Calculated properties

CoCl3 [P3212, No. 153], in the CrCl3 lattice by rVV10 (remark: without LO-TO splitting) => highest-frequency Γ mode without LO–TO splitting 334 1/cm
Pb3SnF10 [Pmmm] by PET-MAD-S 1.6 (machine-learned potential) (remark: without LO-TO splitting) => highest-frequency Γ mode without LO–TO splitting 491 1/cm
Al3InP4 [Amm2, No. 38], under uniaxial strain of +0.75% in the [100] direction by GGA-PBE (remark: without LO-TO splitting) => highest-frequency Γ mode without LO–TO splitting 421 1/cm
InGa4As5 [I-4m2] by SevenNet-l3i5 (machine-learned potential) (remark: without LO-TO splitting) => highest-frequency Γ mode without LO–TO splitting 239 1/cm
GaN by GFN1-xTB (tight binding) (remark: without LO-TO splitting) => highest-frequency Γ mode without LO–TO splitting 461 1/cm; vs expt.: highest zone-centre phonon 692 cm⁻¹ (300 K, inelastic x-ray scattering)
Bi2O2Se [I4/mmm, No. 139], under 1.5 GPa by GGA-PBE (remark: without LO-TO splitting) => highest-frequency Γ mode without LO–TO splitting 426 1/cm
Fe2Ni [Fm-3m] by MACE-MPA-0 (machine-learned potential) (remark: without LO-TO splitting) => highest-frequency Γ mode without LO–TO splitting 229 1/cm
WS2, 2D slab, in-plane strain: +2%, biaxial by revPBE (remark: without LO-TO splitting) => highest-frequency Γ mode without LO–TO splitting 412 1/cm
B6PSb5 [P3m1] by PET-OMat-S (machine-learned potential) (remark: without LO-TO splitting) => highest-frequency Γ mode without LO–TO splitting 724 1/cm
GaAl2As3 [P3m1], +0.5% biaxial strain in the (0001) plane by GGA-PBEsol (remark: without LO-TO splitting) => highest-frequency Γ mode without LO–TO splitting 367 1/cm
Ruddlesden-Popper Sr2HfO4 [I4/mmm, No. 139] by SevenNet-0 (machine-learned potential) (remark: without LO-TO splitting) => highest-frequency Γ mode without LO–TO splitting 592 1/cm
MgZnO2 [R3m, No. 160], -2.4% (0001) biaxial strain by GGA-PBEsol (remark: without LO-TO splitting) => highest-frequency Γ mode without LO–TO splitting 563 1/cm